A-La2O3, at 4 GPa | r²SCAN | atomic volume: 15.9 Å3/atom; vs experimental value: La2O3 (Ia-3) at ambient pressure: volume 18.62 Å³/atom (diffraction)
Br4K2Pd (space group P4/mmm) | SevenNet-l3i5 (machine-learned potential) | atomic volume: 36.2 Å3/atom; vs experimental value: volume 33.79 Å³/atom (diffraction)
InAl2NAs2 (space group I-4m2), +2% biaxial strain in the (001) plane | GGA-PBE | E(ε) − E(0): 5.995 meV/atom | ⟨σ∥⟩ (tension positive): 2.413 GPa
C2HfSi (space group P-4m2), [100] axis strained uniaxially by -2% | LDA | E(ε) − E(0): 4.626 meV/atom | axial stress under uniaxial loading (tensile positive): -5.942 GPa